Simulation summary

According to optB88-vdW, RbInBiH (space group P3m1, no. 156) has a volume of 31.4 Å³/atom.
According to DFT-LDA, Mo2RhAl (space group P4/mmm, no. 123) has a volume of 14.3 Å³/atom.
At the PET-MAD-S 1.6 (machine-learned potential) level, Zn4S2SeTe (space group P3m1) shows a volume of 22.5 Å³/atom.
According to r²SCAN, Ge3Sn4C3 (space group R3m) (at 10 GPa) has a volume of 17.3 Å³/atom.
Measurements on Li2O (Fm-3m) find a volume of 8.19 Å³/atom (diffraction). At the SevenNet-l3i5+D3(BJ) (machine-learned potential) level, anticotunnite lithium oxide shows a volume of 7.2 Å³/atom.
At the GGA-PBEsol level, CoCu3 (space group P4/nmm, no. 129) shows a volume of 11.1 Å³/atom.
At the PET-MAD-S 1.6+D3(BJ) (machine-learned potential) level, Pb4H6Cl10Si4 (space group P-1, no. 2) (at 4.5 GPa) shows a volume of 19.5 Å³/atom.
At the r²SCAN level, InNi7O12 (space group Im-3) shows a volume of 9.1 Å³/atom.
At the r²SCAN level, Fe2Rh5Pt (space group I4/mmm) (+1.5% biaxial strain in the (001) plane) shows a volume of 13.9 Å³/atom.
At the r²SCAN-L level, AlIrNiGa (space group F-43m) shows a volume of 13.1 Å³/atom.
According to r²SCAN, NiIrGe2 (space group P21/m, no. 11) has a volume of 14.2 Å³/atom.
At the MACE-MPA-0+D3(BJ) (machine-learned potential) level, Sr3LaRuZnO8 (space group Amm2, no. 38) shows a volume of 13.9 Å³/atom.
When unstrained Ba2Nb5O9 (P4/mmm) is measured, the volume is 13.29 Å³/atom (diffraction). At the r²SCAN+SOC level, Ba2Nb5O9 (space group P4/mmm, no. 123) (+2% biaxial strain in the (001) plane) shows a volume of 13.7 Å³/atom.
At the GGA-PBEsol level, D022 niobium trialuminide (space group I4/mmm, no. 139) shows a volume of 15.7 Å³/atom.
At the HSE level, YBiO2Se (space group Cmcm, no. 63) (-1.2% biaxial strain in the (100) plane) shows a volume of 17.5 Å³/atom.
According to GGA-PBEsol, Ta6W5Nb (space group Immm, no. 71) has a volume of 16.7 Å³/atom.
At the r²SCAN+rVV10 level, Ba2BiNbO6 (space group R3) shows a volume of 16.9 Å³/atom.
At the r²SCAN level, IrAl7 (space group Fm-3m, no. 225) shows a volume of 15.0 Å³/atom.
According to HISS+SOC, ordered Ga0.25Al0.75P0.75As0.25 (space group R3m, no. 160) has a volume of 20.8 Å³/atom.
When Mn3Si (Fm-3m) is measured, the volume is 11.67 Å³/atom (diffraction). At the SevenNet-l3i5 (machine-learned potential) level, Heusler-type trimanganese silicide shows a volume of 11.2 Å³/atom.
At the HSE level, Au5Ag4Sb (space group P3m1) (at 8 GPa) shows a volume of 19.3 Å³/atom.
Measurements on C4H10NO5Re (Pca21) find a volume of 9.40 Å³/atom (100 K, diffraction). At the MACE-MPA-0+D3(BJ) (machine-learned potential) level, C4H10NO5Re (space group Pca21, no. 29) shows a volume of 9.8 Å³/atom.
At the GGA-PBEsol level, MnPd8 (space group I4/mmm, no. 139) (spins ferromagnetic) shows a volume of 14.4 Å³/atom.
According to rMS-RPBEl, Mn2FeGe (space group P4/mmm, no. 123) has a volume of 12.0 Å³/atom.
According to GFN1-xTB (tight binding), B8P6SbAs (space group Amm2) has a volume of 12.6 Å³/atom.
At the PET-MAD-S 1.6 (machine-learned potential) level, NbWGe2Si2 (space group C2/m, no. 12) (+0.8% biaxial strain in the (001) plane) shows a volume of 14.9 Å³/atom.
At the GGA-PBEsol level, Ti2MnIr2PdGa2 (space group P-4m2, no. 115) shows a volume of 13.7 Å³/atom.
Measurements on TiNi (P21/m) find a volume of 13.69 Å³/atom (diffraction). At the PET-OMat-S (machine-learned potential) level, B2 nitinol shows a volume of 13.6 Å³/atom.
According to r²SCAN, Ti4Rh4As3P (space group Pm) has a volume of 14.6 Å³/atom.
Measurements on Ca2SiO4 (P21/c) at ambient pressure find a volume of 12.32 Å³/atom (diffraction). At the rigid-ion Morse (force field) level, K2NiF4-type dicalcium silicate (at 4 GPa) shows a volume of 10.8 Å³/atom.
According to GGA-PBEsol, NiPtPdCu (space group F-43m, no. 216) has a volume of 12.9 Å³/atom.
According to HSE, Li2Al2SeS3 (space group Amm2) (P1 order with 50% unlike pairs) has a volume of 20.6 Å³/atom.